DFT results

formula	symmetry	system	experiment	method	remark	result
Co3InN	Pm-3m	-	-	DFT-PBE	-	formation energy from the elements -0.05 eV/atom
GaB₃P₄	P4̄3m	-	-	PBE+D3	-	theoretical lowest direct band-gap energy E_dir 0.405 eV
Li₂TaNbO₆	R3	biaxially strained by +1% in the (0001) plane	-	DFT-PBEsol	doubtful	electron effective mass m* 1.21 mₑ
CaSO₄	F4̄3m	-	CaSO4 (Cmcm): volume = 12.73 Å³/atom (diffraction)	DFT-PBE	-	V/N 26.4 A^3/atom
ordered GaP₀.₅Sb₀.₅	P4̄m2	-	-	GW (G₀W₀@PBE)	-	theoretical lowest direct band-gap energy E_dir 0.607 eV
alumotantite (AlTaO₄)	-	biaxially strained by -0.5% in the (010) plane	-	PET-MAD-S 1.6 (machine-learned potential)	-	energy relative to the unstrained structure 0.732 meV per atom; average in-plane stress (σ_xx + σ_yy)/2 (tensile > 0) -2.318 GPa
ZrPtGe	F-43m	-	-	DFT-PBEsol	-	formation energy from the elements -1.04 eV/atom
Li₂NbBiO₆	R3	biaxially strained by +1.2% in the (0001) plane	-	DFT-PBE	-	energy relative to the unstrained structure 2.098 meV per atom; average in-plane stress (σ_xx + σ_yy)/2 (tensile > 0) 2.626 GPa
M'-type YTaO₄	-	input structure: Pc, No. 7	-	DFT-PBE	doubtful: it includes the strain energy of another functional's geometry	energy relative to the P2/c phase -0.01 meV per atom
TaSn2Se6	P-3m1	+3% biaxial strain in the (0001) plane	-	DFT (LDA)	-	DOS within ~0.2 eV of E_F 0.312 states/eV per atom
Cd₇Sn	P4/mmm	-	-	RPBE	doubtful: it includes the strain energy of another functional's geometry	formation energy from the elements 0.05 eV/atom
GaPSe4	I-4	-2.4% biaxial strain in the (001) plane	-	DFT-PBE	-	lattice parameter a 5.828 Å; c lattice constant 9.611 Å; theoretical density 4.238 g/cm3; mean NN distance 2.277 Å; shortest Se–neighbor distance in the first coordination shell 2.240 Å; longest Se–X distance (X = first-shell neighbor) 2.461 Å
Y₂NiMnO₆	P6̄m2	-	-	DFT-r2SCAN	doubtful	DOS within ~0.2 eV of E_F 0.196 states/eV per atom; spin polarisation near the Fermi level -17.59 %
ReMoTe₄	P6̄m2	-	-	r²SCAN+rVV10	-	DOS within ~0.2 eV of E_F 0.316 states/eV per atom; spin polarisation near the Fermi level 78.28 %; maximum spin magnetic moment on a single atom 1.011 Bohr magnetons
InGa3Al2As6	Cm	-	-	DFT-r2SCAN	-	directional harmonic mean hole mass ⟨1/m_h*⟩⁻¹ 0.194 mₑ
face-centered cubic Sc	-	-	volume = 23.41 Å³/atom (diffraction)	DFT-PBEsol	-	V/N 23.6 A^3/atom
β-GaS	P63/mmc	+4.5% biaxial strain in the (0001) plane, other dimensions held	-	PBE+D3(BJ)	-	lowest ω_opt(Γ) (< 0 if imaginary) 21.61 cm^-1
Bi₂FeAlO₆	R3	uniaxial [11̄00] strain of -1.2%	-	DFT-PBE	not the ground state	c lattice constant 13.90 Å; theoretical density 8.058 g/cm3; mean NN distance 2.003 Å; shortest Bi–neighbor distance in the first coordination shell 2.275 Å; longest Bi–X distance (X = first-shell neighbor) 2.545 Å; mean transverse strain ε_trans 0.473 %
MnBiTe₃	C2/m	+4.5% shear deformation between [001] and [010]	-	rev-vdW-DF2	-	mean NN distance 2.756 Å; shortest Bi–neighbor distance in the first coordination shell 3.062 Å; longest Bi–X distance (X = first-shell neighbor) 3.106 Å
Fe₂CoPt₃Ni₂	Pmm2	+4.5% shear deformation between [001] and [010]	-	DFT-PBE	-	magnetic moment 1.30 μB/atom
VPtNi	Pmmm	biaxially strained by -3% in the (001) plane	-	WC	-	DOS within ~0.2 eV of E_F 0.735 states/eV per atom
GeSc₂SeTe₃	Imm2	uniaxial [010] strain of +1.6%	-	DFT-r2SCAN	-	V/N 28.5 A^3/atom
hcp Au	P63/mmc	+1.8% shear strain between [1-100] and [0001]	-	MACE-MPA-0 (machine-learned potential)	-	lowest ω_opt(Γ) (< 0 if imaginary) 38.18 cm^-1
Ba₂Sb₂O₅	P2₁/c	-	-	MS2	-	electron effective mass m* 0.56 mₑ
ZrN	P6₃/mmc	uniaxial [0001] strain of +1%	-	DFT-r2SCAN	-	DOS within ~0.2 eV of E_F 0.279 states/eV per atom; energy relative to the unstrained structure 1.881 meV per atom; uniaxial stress (tension positive) 4.994 GPa
Ge3C5	P-43m	-	-	SevenNet-0 (machine-learned potential)	-	theoretical Vickers hardness (H_v, empirical model) 18.71 GPa; polycrystalline P-wave velocity 8.706 km s⁻¹; transverse sound velocity v_t of the polycrystalline aggregate 4.689 km s⁻¹; Debye characteristic temperature from elastic data 717.7 K
B2 WMo	Pm-3m	-4.5% uniaxial strain along [111]	-	PET-OMAD-S (machine-learned potential)	-	energy relative to the unstrained structure 31.89 meV per atom; uniaxial stress (tension positive) -15.83 GPa
ferroelectric NaNO₂	-	uniaxial [010] strain of +2%	unstrained NaNO2 (Imm2): optical gap = 3.14 eV (293.15 K, optical absorption edge)	SCAN	-	theoretical energy band gap 2.86 eV
TiMo₄Cr₃N₈	P3m1	-	-	optB86b-vdW	-	theoretical energy band gap 0.00 eV
Co₃Mn₂S₂	R3̄m	biaxially strained by -4.5% in the (0001) plane	-	PET-OMat-S (machine-learned potential)	-	energy relative to the unstrained structure 32.77 meV per atom; average in-plane stress (σ_xx + σ_yy)/2 (tensile > 0) -9.289 GPa
NaYAsBr	R3m	biaxially strained by -1% in the (0001) plane	-	PET-OMAD-S (machine-learned potential)	-	energy relative to the unstrained structure 1.352 meV per atom; average in-plane stress (σ_xx + σ_yy)/2 (tensile > 0) -0.850 GPa
AgInPCl	P-6m2	at 6 GPa	-	rVV10	-	V/N 23.9 A^3/atom